{"formula": "orthorhombic MgZn2SeTe2", "sg": "Immm, No. 71", "xc": "hybrid DFT (HSE06)", "computed energy gap [eV]": 0.00}
{"formula": "monoclinic MgTa2O6", "sg": "C2/m, No. 12", "xc": "DFT-PBEsol", "mean atomic volume [Å3/atom]": 12.3, "experiment": "MgTa2O6 (P42/mnm): volume = 11.38 Å³/atom (diffraction)"}
{"formula": "tetragonal Sr2SnMg2Se5", "sg": "I4mm, No. 107", "xc": "MACE-MPA-0 (machine-learned potential)", "mean atomic volume [Å3/atom]": 27.2}
{"formula": "tetragonal ZrMnPd6", "sg": "P4/mmm, No. 123", "xc": "hybrid DFT (HSE06)", "magnetization M [μ_B/atom]": 0.58}